[PBEsol on HSE06 bands with spin–orbit coupling] cubic boron monoarsenide, (111) biaxial strain, ε = -0.8%: spherically averaged electron mobility μ_n (300 K) = 1332 cm² V⁻¹ s⁻¹, electron mobility at room temperature averaged over directions in the strained plane = 1289 cm² V⁻¹ s⁻¹, out-of-plane electron mobility at room temperature under in-plane strain = 1419 cm² V⁻¹ s⁻¹, μ_p at room temperature (isotropic average) = 2912 cm² V⁻¹ s⁻¹, hole mobility at room temperature averaged over directions in the strained plane = 3666 cm² V⁻¹ s⁻¹, mobility of holes along the normal to the strained plane at room temperature = 1406 cm² V⁻¹ s⁻¹
[LDA] HgBeS2 [No. 115]: min. optical phonon freq. at Γ (imag. as negative) = 70.88 1/cm
[rev-vdW-DF2] hcp zinc metal [No. 194], uniaxially strained by +3.6% along [11-20]: average DOS within approximately ±0.2 eV of the Fermi level = 0.241 states/eV per atom, mean carrier speed at the Fermi energy = 12.83 10⁵ m/s, longitudinal stress in uniaxial tension (+) or compression (−) = 1.973 GPa
[rSCAN] cubic lanthanum dihydride: average DOS within approximately ±0.2 eV of the Fermi level = 0.303 states/eV per atom, mean carrier speed at the Fermi energy = 5.338 10⁵ m/s
[PBEsol] GaAuY [No. 194]: min. optical phonon freq. at Γ (imag. as negative) = 33.17 1/cm
[PET-MAD-S 1.6 (machine-learned potential)] WTiN [No. 129]: min. optical phonon freq. at Γ (imag. as negative) = 76.99 1/cm
[PET-OMat-S (machine-learned potential)] WVN2 [No. 44]: mean atomic volume = 10 Å^3/atom
[LDA+SOC] RuNbSi [No. 216]: average DOS within approximately ±0.2 eV of the Fermi level = 1.192 states/eV per atom, mean carrier speed at the Fermi energy = 3.162 10⁵ m/s
[AM05] B2 CoGa [Pm-3m], on the lattice of CoAl: average DOS within approximately ±0.2 eV of the Fermi level = 0.578 states/eV per atom, mean carrier speed at the Fermi energy = 2.852 10⁵ m/s, largest on-site spin moment = 0.000 μB, direction-averaged ω_p = 4.335 eV, orientationally averaged ρλ figure of merit = 13.48 10⁻¹⁶ Ω m²
[PBEsol] rhombohedral barium metatitanate [No. 160], external pressure of 7.5 GPa: computed smallest direct gap = 2.041 eV; vs expt.: BaTiO3 (tetragonal, P4mm) at ambient pressure: smallest direct gap 3.13 eV (single crystal, 298 K, from k^2 extrapolation, optical absorption edge)
[PET-OMat-S+D3(BJ) (machine-learned potential)] elpasolite caesium sodium bismuth chloride: mean atomic volume = 32 Å^3/atom; vs expt.: volume 31.87 Å³/atom (298 K, diffraction)
[HSE06] GaScN2 [No. 156], (0001) biaxial strain, ε = -3%: computed smallest direct gap = 3.809 eV